Simulation summary

* rhombohedral Zn2Mg2S3Te [#160]: hybrid DFT (HSE06) calculated direct band gap 1.244 eV, hole effective mass (harmonic mean over directions) 0.415 m_0
* rhombohedral NaGeP [#160]: r²SCAN+rVV10 V/N 21 Å³ per atom
* antiperovskite AgMn3N [#221]: DFT (PBEsol) (remark: not the ground state) net spin moment 1.5 μ_B/atom
* tetragonal Ga2PtPdCa [#119], lattice fixed to that of CaPdCuGa2: DFT (r2SCAN) (ρλ)_c 14.05 10⁻¹⁶ Ω m²
* monoclinic K2GeBr4 [#12], ε_biax = +0.5% in the (001) plane: DFT (r2SCAN) unit cell dimension a 13.52 Å, lattice constant b 4.262 Å, lattice parameter c 8.865 Å, crystallographic density D_x 3.463 g/cm^3, mean nearest-neighbour distance 2.963 Å, minimum distance from Ge to its nearest neighbors 2.790 Å
* hexagonal ZnAgIn [#187]: DFT (r2SCAN) wavenumber of the lowest-lying optical phonon at the Brillouin zone centre (negative if imaginary) 25.16 cm⁻¹
* orthorhombic Cd3PbSSe3 [#25]: hybrid DFT (HSE06) calculated band gap 1.6 eV
* HfTiAu [P4/nmm]: MACE-MPA-0 (machine-learned potential) V/N 19 Å³ per atom
* monoclinic SbInTe3 [#11]: DFT (LDA) formation energy -0.2 eV per atom
* rhombohedral YSbO3 [#160]: hybrid DFT (HSE06) calculated direct band gap 4.925 eV
* tetragonal SnAg2MgS4 [#121]: vdW-DF2 (remark: doubtful: the gap is so narrow that the bands may be inverted) hole effective mass (harmonic mean over directions) 0.210 m_0
* rhombohedral Hg5Se2Te3 [#160]: Hartree-Fock calculated direct band gap 4.838 eV
* trigonal CdLiKSe2 [#156]: DFT (r2SCAN) crystallographic density D_x 3.995 g/cm^3, mean nearest-neighbour distance 2.759 Å, unit cell dimension a 4.379 Å, lattice parameter c 7.920 Å, average distance from the Se site to its 4 nearest neighbors 2.688 Å
* orthorhombic In2Zn4YLaMg2 [#21]: PET-OMat-S (machine-learned potential) formation energy -0.3 eV per atom
* rhombohedral IrPd3GeSi3 [#146]: rev-vdW-DF2 V/N 14 Å³ per atom
* cubic CuBe5 [#216]: MACE-MPA-0 (machine-learned potential) G_Hill 131.3 GPa, Young's modulus E in the Hill approximation 306.5 GPa, elastic modulus C11 338.5 GPa, elastic modulus C12 60.92 GPa, elastic modulus C44 126.6 GPa, isotropic Poisson ratio (VRH) 0.167
* orthorhombic AlIn2BP4 [#38]: PET-OMAD-S (machine-learned potential) V/N 20 Å³ per atom
* monoclinic Sn2WZrS8 [#12]: AM05 DOS within ~0.4 eV of E_F 0.385 states/eV per atom
* rhombohedral Sb2S2Se [#166], under 3 GPa: HSE06+D3 calculated band gap 0.6 eV; vs expt.: Sb2S2Se (alloy, Pnma): band gap 1.42 eV (film, optical transmission)
* rhombohedral Cd4STe3 [#160]: DFT (r2SCAN) wavenumber of the lowest-lying optical phonon at the Brillouin zone centre (negative if imaginary) 23.87 cm⁻¹
* tetragonal ZrY2P3 [#139]: DFT (r2SCAN) calculated band gap 0.0 eV
* rhombohedral Bi2ScNaO6 [#146], ε_biax = -3% in the (0001) plane: DFT (PBEsol) (remark: without LO-TO splitting) highest Γ-point phonon frequency 573 cm⁻¹
* monoclinic ZnCu2GeSe2S2 [#5]: DFT (LDA) (remark: doubtful: the gap is so narrow that the bands may be crossed or inverted) calculated band gap 0.1 eV; vs expt.: ZnCu2GeSe2S2 (alloy, I-4): band gap 1.69 eV (film, external quantum efficiency edge)
* hexagonal IrCaP [#187]: PET-OMat-S (machine-learned potential) V/N 20 Å³ per atom
* AgIn2NiSb2 [F222]: MACE-MPA-0 (machine-learned potential) V/N 22 Å³ per atom
* tetragonal BeCd2S2Te [#119]: DFT (PBEsol) Debye temperature from elastic constants 219.7 K
* Ba3SSe2 [P-3m1]: PET-MAD-S 1.6 (machine-learned potential) V/N 35 Å³ per atom
* tetragonal ZnBa2Te2F2 [#115]: DFT (PBEsol) (remark: without LO-TO splitting) highest Γ-point phonon frequency 255 cm⁻¹
* monoclinic WMgS4 [#13], ε_biax = -4.5% in the (100) plane: DFT (PBEsol) V/N 19 Å³ per atom
* BaLa2S4 [Fd-3m]: DFT (PBEsol) ε(0) 13
* LuCuOS [P4/nmm], at 5 GPa: WC calculated direct band gap 1.498 eV
* tetragonal SnIn2ZnN4 [#82], sheared by +2.25% between the [100] and [001] axes: hybrid DFT (HSE06) calculated direct band gap 0.811 eV, E(ε) − E(0) 2.229 meV atom⁻¹, shear component of the stress tensor 2.200 GPa